The (001) face of CaI$_{2}$ in Pnnm (4.5 Å thick layer) was studied in PBEsol, where its ionization potential equals 6.78 eV. Within HSE06@PBE, the (100) face of t-HfO$_{2}$ (5.3 Å thick layer) is found to have an ionization potential of 5.78 eV. A 2D sheet of 3R-MoS$_{2}$ (number of layers: 5) was studied in PBE+D3(BJ) (remark: doubtful), where its ionization potential equals 4.98 eV. Measurements on MoS2 (2H monolayer, P63/mmc) find an ionisation energy of 6.02 eV (monolayer, UPS). Within r2SCAN+rVV10, a sheet of CaCdI4 in P2/m (1 layer) is found to have an ionization potential of 6.87 eV. Within PBEsol, the (11-20) surface of MnZnSe2 in P3m1 (4.0 Å film) is found to have an ionization potential of 5.19 eV. Within PBEsol, the (110) face of zinc-blende Si$_{0.5}$Ge$_{0.5}$ (d$_{slab}$ = 11.8 Å, hydrogen termination) is found to have an ionization potential of 4.45 eV. Within HSE06@PBE, the (010) face of GaAl$_{2}$P$_{2}$As in Imm2 (17.6 Å thick layer) is found to have an ionization potential of 5.73 eV. Within PBE, the (100) face of PtPdS$_{2}$ in P2/m (15.3 Å thick layer) is found to have an ionization potential of 5.43 eV. The (010) face of NbTaO$_{5}$ in Cm (9.6 Å thick layer) was studied in PBEsol, where its ionization potential equals 6.19 eV. Within PBE+D3(BJ), a 2D sheet of WSSe in R3m (number of layers: 2) (remark: doubtful) is found to have an ionization potential of 4.26 eV. Within HSE06@PBE, a 2D sheet of BiSbSe$_{3}$ in Cm (1L) (remark: doubtful) is found to have an ionization potential of 6.17 eV. Within LDA, the (001) face of Sc$_{4}$YN$_{5}$ in I4/m (9.1 Å thick layer) is found to have an ionization potential of 3.77 eV. Within r2SCAN, a neutral Hf vacancy in a sheet of Hf2ZrS4Te2 (36-atom cell) is found to have an ionization potential of 6.05 eV. A thin film exposing the (110) face of ZnGeAs$_{2}$ (around 8 angstroms thick, outermost arsenic swapped out for bismuth) was studied in PBEsol, where its ionization potential equals 4.32 eV. Within r2SCAN, a sheet of Hf3Se2S3Te (remark: doubtful) is found to have an ionization potential of 5.96 eV. Within rev-vdW-DF2, the (110) face of TaAgS$_{3}$ in Cmcm (13.2 Å thick layer) is found to have an ionization potential of 5.66 eV. A 2D sheet of GaInSSe in R3m (number of layers: 2) was studied in PBE+D3(BJ), where its ionization potential equals 5.77 eV. Within PBE, the (100) surface of ZrO2 in P42/nmc (8.9 Å film) is found to have an ionization potential of 5.08 eV. Within PBE, the (11-20) surface of CdHgTe2 in P3m1 (4.6 Å film) is found to have an ionization potential of 5.21 eV. Within PW91, the (010) face of monoclinic Cu$_{2}$GeS$_{3}$ (16.7 Å thick layer) is found to have an ionization potential of 5.11 eV. Within LDA, the (10-10) surface of Ge3Si in P63mc (7.0 Å film, hydrogen-capped) is found to have an ionization potential of 4.70 eV. Within PBE, the (11$\bar{2}$0) face of VAlC$_{2}$ in R3m (9.8 Å thick layer) is found to have an ionization potential of 4.61 eV. Within PBE0@PBE, a 2D sheet of ordered InSe$_{0.5}$S$_{0.5}$ in R3m (number of layers: 3) (remark: doubtful) is found to have an ionization potential of 6.66 eV. A 2D sheet of tetradymite Bi$_{2}$Te$_{2}$S (number of layers: 2) was studied in r2SCAN+D3(BJ), where its ionization potential equals 5.41 eV. Within PBE, the (11$\bar{2}$0) face of AlAgTe$_{2}$ in R$\bar{3}$m (4.1 Å thick layer) is found to have an ionization potential of 5.57 eV. Within vdW-DF-cx, the (11$\bar{2}$0) face of B$_{2}$NP in R3m (7.2 Å thick layer) is found to have an ionization potential of 5.06 eV. The (100) surface of HfZrSe4 in I-4m2 (10.5 Å film) was studied in HSE06, where its ionization potential equals 6.24 eV. Within r2SCAN, the (111) face of antifluorite Na$_{2}$Te (16.4 Å thick layer) is found to have an ionization potential of 4.29 eV. The (001) face of TcAgO$_{4}$ in I4$_{1}$/a (8.3 Å thick layer) was studied in LDA, where its ionization potential equals 7.10 eV. The (11$\bar{2}$0) face of ordered Cd$_{0.5}$Zn$_{0.5}$Se in P3m1 (4.1 Å thick layer) was studied in r2SCAN+D4, where its ionization potential equals 6.16 eV. The (010) face of GeSi$_{2}$N$_{4}$ in P2$_{1}$/m (6.0 Å thick layer) was studied in LDA, where its ionization potential equals 6.29 eV. The (11-20) surface of CdHgSSe in P3m1 (4.2 Å film) was studied in r2SCAN, where its ionization potential equals 6.02 eV.